Calculated properties

DFT (PBE) predicts that V₆O₁₃ (space group C2/m) (-1% biaxial strain in the (001) plane) has a magnetic moment of 0.21 Bohr magnetons per atom.
DFT (PBE) predicts that V₄TiCN₄ (space group P3m1) (on the lattice of W4TiCN4) has a magnetic moment of 0.14 Bohr magnetons per atom.
rSCAN gives Zr₂Ti₄NbN₇ (space group R3̄m) (at 6 GPa) a calculated E_g of 0.00 eV.
DFT (PBE) predicts that Cs₂CuF₆ (space group Fm3̄m) has a magnetic moment of 0.11 Bohr magnetons per atom.
CHGNet 0.3.0 (machine-learned potential) gives rock-salt AlN (-4.5% biaxial strain in the (110) plane) (remark: without LO-TO splitting) a maximum zone-center phonon frequency (no LO-TO splitting) of 588 1/cm. When AlN (F-43m) is measured, the highest zone-centre phonon is 646 cm⁻¹ (film, infrared spectroscopic ellipsometry).
r2SCAN meta-GGA predicts that Li5TiNAs2 (space group P4/mmm) has a lattice constant a of 5.554 angstrom, a cell length c of 3.997 angstrom, a calculated density of 3.318 g/cm3 and a nearest-neighbor distance averaged over all atoms of 2.205 angstrom.
PET-OMat-S (machine-learned potential) gives ordered Mg₀.₇₅Zn₀.₂₅S (space group P4/mmm) (at 6 GPa) a volume per atom of 16.4 Å3/atom.
DFT (PBEsol) gives BaSrPdO3 (space group Imm2) (at 3 GPa) a calculated E_g of 0.35 eV.
DFT (PBE) predicts that MgPb₂Zn₅Te₈ (space group P3m1) has a ΔH_f of -0.42 eV atom⁻¹.
HSE06 hybrid DFT predicts that GeHfO4 (space group Cmmm) has a calculated smallest direct gap of 3.158 eV.
vdW-DF predicts that Li₂InBiS₄ (space group C2/m) has a directional harmonic mean hole mass ⟨1/m_h*⟩⁻¹ of 0.684 m_e.
GFN1-xTB (tight binding) gives PbGeSi14 (space group P-42m) a bulk modulus of 77 GPa.
GFN1-xTB (tight binding) predicts that In₄Ga₃AlN₈ (space group P4̄) (+2% biaxial strain in the (001) plane) has a volume per atom of 15.0 Å3/atom.
DFT-LDA predicts that InGa₂SbN₄ (space group P4̄2m) (remark: without LO-TO splitting) has a maximum zone-center phonon frequency (no LO-TO splitting) of 578 1/cm.
DFT (PBEsol) gives Co₂Ag₂In₃Al₃ (space group Pm) (-1.5% biaxial strain in the (001) plane) a lattice constant a of 5.201 angstrom, a lattice parameter b of 4.112 angstrom, a cell length c of 8.023 angstrom, a calculated density of 7.346 g/cm3, a nearest-neighbor distance averaged over all atoms of 2.497 angstrom and a minimum first-shell distance around Al of 2.341 angstrom.
optB88-vdW gives Pd₃Nb₂Te₈ (space group Pbam) (remark: doubtful: the gap is so narrow that the bands may be inverted) an average electron effective mass of 0.45 m_e.
LAK predicts that ordered In₀.₅Al₀.₅N (space group P3m1) (-0.5% biaxial strain in the (0001) plane) has an average electron effective mass of 0.19 m_e.
CHGNet 0.3.0+D3(BJ) (machine-learned potential) predicts that ordered Sn₀.₇₅Ge₀.₂₅O₂ (space group C2/m) has a volume per atom of 11.7 Å3/atom.
r2SCAN meta-GGA gives Mg3Ag2P2S (space group P4/mmm) a lattice constant a of 3.883 angstrom, a cell length c of 9.514 angstrom, a calculated density of 4.429 g/cm3 and a nearest-neighbor distance averaged over all atoms of 2.636 angstrom.
DFT (PBE) gives SnSi₂O₆ (space group C222) a volume per atom of 16.7 Å3/atom.
DFT (PBEsol) gives ScTaGa₂As₂ (space group F222) (+0.5% biaxial strain in the (100) plane) a distance from tantalum to the furthest atom in its first coordination sphere of 2.932 angstrom and an out-of-plane strain ε_⊥ for the (100) orientation of -0.300 %.
DFT (PBEsol) gives MoVS₄ (space group P6̄m2) (-1% uniaxial strain along [1-100]) a magnetic moment of 0.11 Bohr magnetons per atom.
HSE06@PBE predicts that Cs₂LiGaH₄F₂ (space group C2/m) (+2% uniaxial strain along [001]) has a calculated smallest direct gap of 3.578 eV.
r²SCAN+SOC predicts that ordered W₀.₅Mo₀.₅N (space group Pmm2) (-0.75% uniaxial strain along [100]) has a density of states within about 0.2 eV of the Fermi energy of 0.513 states/eV per atom and an average v_F of 5.382 10⁵ m/s.